RbSe3 (No. 2) was studied in PET-OMat-S (machine-learned potential), where its θD from elastic constants equals 103.4 K.

Te incorporated on the S sublattice in zinc-blende ZnS (No. 216) (1 in 16) was studied in DFT (LDA) (remark: doubtful: it includes the strain energy of another functional's geometry), where its ΔE_sub equals 1.62 eV.

Within PET-OMat-S (machine-learned potential), V4Co2Ni3 (No. 42) is found to have a bulk elastic modulus of 206 GPa.

Within r2SCAN+SOC, a neutral Ag monovacancy (8-fold site) in Sr7Pd2Ag2 (No. 44) (33-atom cell) is found to have a density of electronic states g(E) within roughly 0.4 eV on either side of the Fermi level of 0.600 states/eV per atom.

Se substituting for Cl (4-fold site) in MgH2OCl2 (Pnma) (12.5% Se) was studied in DD-RSH-CAM, where its theoretical E_LUMO − E_HOMO equals 0.000 eV.

H6SeSBr2 (No. 160) was studied in vdW-DF3-opt1 (remark: doubtful: it relaxed to a cell whose proportions differ from the given one's by over 8%), where its bulk elastic modulus equals 19 GPa.

Within MACE-MPA-0 (machine-learned potential), the (101) surface of Co5Ga4Al (P4/mmm) (11.1 Å film) is found to have a surface energy γ of 2.25 J m-2.

B-Ta2O5 (C2/c) was studied in HSEsol, where its theoretical min. direct gap equals 4.761 eV. Experimentally, Ta2O5 (Amm2) has a band gap of 4.0 eV (powder, diffuse reflectance).

Within SOGGA, a neutral Ta antisite on the Al site (site 2 of 2) in Al2TaNbO8 (No. 5) (24-atom cell) (remark: doubtful: the moment doesn't fit the electron count, so bands are partly filled on this k-mesh) is found to have a net μ_spin per cell of 1.134 μ_B and a highest spin moment of any atom of 0.348 μ_B.

Ir2Rh7 (No. 162) was studied in PET-OMat-S (machine-learned potential) (remark: without LO-TO splitting), where its highest optical phonon frequency at Γ equals 217 1/cm.

Within DFT-r2SCAN, BaMgSi (No. 62) (remark: doubtful) is found to have a unit-cell edge length c of 8.459 Å.

Within DFT-HSE06, the (110) surface of BaSrAl2 (No. 63) (8.8 Å film) is found to have a work function of 2.76 eV.

Within DFT-PBEsol, a neutral Na monovacancy (site 1 of 2) in Na2NiVF7 (No. 74) (44-atom cell, from the pure elements) (remark: not the ground state) is found to have a ΔEf of 2.45 eV.

Within r2SCAN+SOC, Sn incorporated on the Sb sublattice in Sc4C2SbP (No. 187) (1 in 4) (remark: doubtful: it includes the strain energy of another functional's geometry) is found to have a ΔE_sub of 0.29 eV.

Within DFT-r2SCAN, YInSe2 (R3m) is found to have a formation energy from the elements of -1.50 eV/atom.

Within DFT-r2SCAN, the (010) surface of Ti3W4 (Fmm2) (11.3 Å film) is found to have a work function of 4.65 eV.